First-principles data

## UHTe (P4/nmm)
r2SCAN results
V/N: 20.8 Å3/atom

## SrCo2PtO6 (C2/m), no spin
r²SCAN+U results
V/N: 12.7 Å3/atom

## KH2AsO4 (Fdd2)
r²SCAN+rVV10 results
V/N: 12.6 Å3/atom

## LaScIr (P4/nmm)
PBE results
V/N: 24.1 Å3/atom

## Cs2AgTcBr6 (Fm-3m)
r2SCAN results
V/N: 32.6 Å3/atom

## TlFeO2 (R-3c)
r²SCAN+U results
V/N: 16.1 Å3/atom

## Co3Ni (Pmmn)
r2SCAN results
V/N: 10.6 Å3/atom

## Fe3Ir (R-3m)
r2SCAN results
V/N: 12.8 Å3/atom

## La2ZnAs4 (I-4m2)
r2SCAN results
V/N: 23.9 Å3/atom

## EuBeSbH (P4/nmm)
PBE results
V/N: 18.0 Å3/atom

## Cs4Cu2O3 (Imm2)
PBEsol results
V/N: 27.2 Å3/atom

## SrAlSn (P63/mmc)
r2SCAN results
V/N: 28.8 Å3/atom

## KTlO (C2/m)
PBE results
V/N: 24.8 Å3/atom
experiment: volume 23.41 Å³/atom (diffraction)

## Zr5Ti3Mo2Cu2 (P4/mmm)
r2SCAN results
V/N: 18.2 Å3/atom

## CsNi2As2 (I4/mmm)
r2SCAN results
V/N: 22.9 Å3/atom

## Ca2FeO3 (P-3m1)
r²SCAN+U results
V/N: 12.4 Å3/atom

## La2SnS4 (I-42d)
r²SCAN+rVV10 results
V/N: 23.8 Å3/atom

## BaVNiAs2 (P4/nmm)
PBE results
V/N: 20.8 Å3/atom

## HfTiSe4 (P2/m)
HSE06+D3 results
V/N: 22.0 Å3/atom

## CsRb(SCN)2 (P1)
r2SCAN results
V/N: 26.0 Å3/atom

## orthorhombic YCoO3
r2SCAN results
V/N: 10.2 Å3/atom

## Cs4BiCl (I41/a)
PBE results
V/N: 62.7 Å3/atom

## CuRhF6 (R-3)
r2SCAN results
V/N: 11.4 Å3/atom

## rocksalt ScSb
PBE results
V/N: 25.5 Å3/atom
experiment: volume 25.14 Å³/atom (diffraction)